Simulation summary

We ran MACE-MPA-0 (machine-learned potential) on ordered Na$_{0.5}$Li$_{0.5}$Ta$_{0.5}$Nb$_{0.5}$O$_3$ in R3 (2/2 SL) and found that its volume per atom is 12 Å3/atom.
We ran EAM (force field) on CoNiAg$_2$Cu$_4$ in P4/nmm (2/2 SL) and found that its volume per atom is 13 Å3/atom.
When HfTiBC in Pc (2/2 SL) is calculated with PBEsol, the volume per atom is 11 Å3/atom.
When ordered In$_{0.5}$Al$_{0.25}$Ga$_{0.25}$P$_{0.5}$As$_{0.5}$ in Pm (1/1 SL) is calculated with PBE, the volume per atom is 25 Å3/atom.
We ran PBE on TaV in Cmmm (1 + 1 superlattice) and found that its volume per atom is 16 Å3/atom.
When A15 Nb3Ga in Pm-3n is calculated with PET-OMAD-S (machine-learned potential), the volume per atom is 17 Å3/atom. As measured, it has a volume of 17.21 Å³/atom (diffraction).
We ran PBEsol on FeZnSb$_2$ in P$\bar{3}$m1 and found that its volume per atom is 19 Å3/atom.
We ran PBE on BaSrTi2O6 in P4/mmm (2 + 2 superlattice) and found that its volume per atom is 13 Å3/atom.
We ran PBE on ordered Cd$_{0.5}$Zn$_{0.5}$Se$_{0.5}$S$_{0.5}$ in Pmm2 (3/3 SL) and found that its volume per atom is 25 Å3/atom.
When ordered ZnSe$_{0.5}$S$_{0.5}$ in P3m1 (4/4 SL) is calculated with LDA, the volume per atom is 20 Å3/atom.
We ran r2SCAN on ordered InP$_{0.5}$As$_{0.5}$ in P$\bar{4}$m2 and found that its volume per atom is 27 Å3/atom.
When YTaSiGe in Pc (2/2 SL) is calculated with MACE-MPA-0 (machine-learned potential), the volume per atom is 19 Å3/atom.
When Mg$_3$Zn$_3$SSe$_5$ in Cm (2/2 SL) is calculated with PET-OMat-S (machine-learned potential), the volume per atom is 25 Å3/atom.
When BaSrHfZrO6 in P4/mmm (2 + 2 superlattice) is calculated with PBE, the volume per atom is 15 Å3/atom.
When Pt$_2$NiPdGe$_4$ in Pm (2/2 SL) is calculated with PBE, the volume per atom is 16 Å3/atom.
When La$_2$SbO$_2$ in I4/mmm is calculated with r2SCAN, the volume per atom is 23 Å3/atom.